{"compound": "cristobalite-type BPO₄", "space_group": "I4̄", "method": "B3LYP", "high-frequency dielectric constant ε_∞": 2.43, "experiment": "electronic permittivity = 2.7 (tetragonal I-4, single crystal, in the basal plane, 300 K, FTIR reflectivity)"}
{"compound": "NaYbS2", "space_group": "R-3m", "method": "r2SCAN+rVV10", "Yb spin moment [μ_B]": 0.77}
{"compound": "Tl2TeI6", "space_group": "P21/c", "method": "PBE+D3", "lattice parameter a [Å]": 7.736, "unit-cell parameter b [Å]": 8.213, "unit cell dimension c [Å]": 13.593, "interaxial angle β [deg]": 123.98, "experiment": "a = 7.765, b = 8.174, c = 13.756 Å (X-ray powder diffraction, on the paper's own axes)"}
{"compound": "NaNO2", "space_group": "Imm2", "method": "optB86b-vdW", "C33 [GPa]": 69.3, "C44 [GPa]": 14.0, "C66 [GPa]": 8.4}